First-principles data

Q: What does HSE06 hybrid DFT give for Ga_{B} in Al2BAs3 (I-4m2) (substituted fraction x = 1/5) (remark: doubtful: it includes the strain energy of another functional's geometry)?
A: The substitution energy is -2.2 eV.

Task: estimate the optB88-vdW result for Se_{Te}^{×} in Pt3S2Se2Te2 (C2/m) (supercell size: 27 atoms).
Answer: mean density of states in a window of roughly ±0.4 eV centred on EF 0.241 states/eV per atom

Task: estimate the BEEF-vdW result for Bi_{Ti} in orthorhombic lanthanum titanium trioxide (Pnma) (substituted fraction x = 1/8) (remark: doubtful: it includes the strain energy of another functional's geometry).
Answer: substitution energy 6.5 eV

Q: What does r2SCAN meta-GGA give for a (10-10) film of Ag2CrO2 (≈10 Å thick, Ag → Au substitution at the outermost Ag sites)?
A: The net magnetization is 0.5 μ_B/atom.

Task: estimate the HSE06 hybrid DFT result for ordered Sn0.5Ge0.0625Si0.4375 (P-4).
Answer: calculated largest eigenvalue gap in the neighborhood of the Fermi level 0.645 eV and calculated ε(lowest unoccupied) − ε(highest occupied) 0.645 eV

Experiment gives BaZrO3 (Pm-3m) a volume of 14.73 Å³/atom (diffraction).
Q: What does MACE-MPA-0 (machine-learned potential) give for cubic barium zirconate (Pm-3m)?
A: The atomic volume is 15 A^3/atom.

Measurements on MgCr2O4 (Fd-3m) find a band gap of 3.47 eV (nanostructure, UV-vis absorbance).
Q: What does revTPSS give for MgCr2O4 (I41/amd)?
A: The calculated largest eigenvalue gap in the neighborhood of the Fermi level is 1.824 eV and the calculated ε(lowest unoccupied) − ε(highest occupied) is 1.824 eV.

Task: estimate the LAK result for substitutional Re on the Sn site in NiAs-type SnCu (P6₃/mmc, no. 194) (1/16 substitution).
Answer: mean density of states in a window of roughly ±0.4 eV centred on EF 0.374 states/eV per atom

Q: What does HSE06 hybrid DFT give for Ga_{Y}^{×} in Y2AgCu4Ga3 (P-4m2) (30-site supercell, all Δμ = 0 relative to the elemental phases) (remark: doubtful: it includes the strain energy of another functional's geometry)?
A: The energy of formation is 3.1 eV.

Task: estimate the DFT-LDA result for GaAlNSb (Cc) (remark: doubtful: it includes the strain energy of another functional's geometry).
Answer: heat of formation -0.4 eV per atom

Task: estimate the PBEsol+DMFT result for Ga substituting for Mn in MnIn2GeO6 (R3) (1 in 4).
Answer: maximum PM-phase persistent d-shell moment 4.837 Bohr magnetons and maximum equal-time d-shell moment 4.854 Bohr magnetons

Task: estimate the HISS result for the (110) B2PAs surface (I-42d) (6.6 Å slab).
Answer: valence band maximum below the vacuum level 6.4 eV